Q: What does HSE06 give for an isolated sheet of CuO (at the lattice parameters of SnO) (remark: doubtful: this k-mesh is coarse for a metal)?
A: The vacuum work function is 4.9 eV.

Task: estimate the PBE result for ordered Cd0.5Zn0.5O (space group P-6m2, no. 187).
Answer: formation enthalpy -1.1 eV atom⁻¹

Task: estimate the PBE+D3 result for AlP2N3 (space group P-6m2).
Answer: calculated band gap E_g 0.0 eV

Q: What does r²SCAN+D4 give for La4C2N5 (space group C2/m, no. 12)?
A: The density of states within about 0.4 eV of the Fermi energy is 0.227 states/eV per atom.

Task: estimate the LDA result for TaGe (space group R-3m).
Answer: density of states within about 0.2 eV of the Fermi energy 0.736 states/eV per atom and ⟨v_F⟩ 4.931 10⁵ m/s

Q: What does PBEsol give for MgGeAs2 (space group I-42d)?
A: The harmonic mean of the directional hole effective masses is 0.132 m0, the arithmetic mean of the Voigt and Reuss shear moduli is 24.87 GPa, the modulus of elasticity (Hill average) is 65.17 GPa, the elastic tensor component C11 is 85.83 GPa and the elastic tensor component C12 is 43.86 GPa.

Q: What does PBE give for TaRu2Ag (space group Fm-3m)?
A: The formation enthalpy is 0.1 eV atom⁻¹.

Q: What does PBEsol give for MnBaSb2 (space group I4/mmm, no. 139)?
A: The largest local spin magnetic moment μ_spin is 3.620 μB.
In the lab, MnBaSb2 (I4/mmm) shows an ordered moment of 3.95 μB (for Mn, at 4 K, by neutron diffraction, on a single crystal).

Task: estimate the rVV10 result for ordered Ge0.5Si0.5P (space group P3m1, no. 156) (P = 1 GPa).
Answer: calculated band gap E_g 0.7 eV

Q: What does LDA give for GaCu2Ag (space group P4/mmm, no. 123) (biaxial ε_∥ = +3%, (001) plane)?
A: The density of states within about 0.2 eV of the Fermi energy is 0.286 states/eV per atom and the ⟨v_F⟩ is 10.47 10⁵ m/s.

Task: estimate the AM05 result for Ta2SrBa3O9 (space group P-3m1, no. 164) (biaxial ε_∥ = -1.6%, (11-20) plane).
Answer: calculated band gap E_g 3.4 eV

Q: What does r2SCAN give for Zn4TeSe3 (space group P-43m)?
A: The lowest optical-branch frequency at the BZ center (negative for an imaginary mode) is 67.89 1/cm.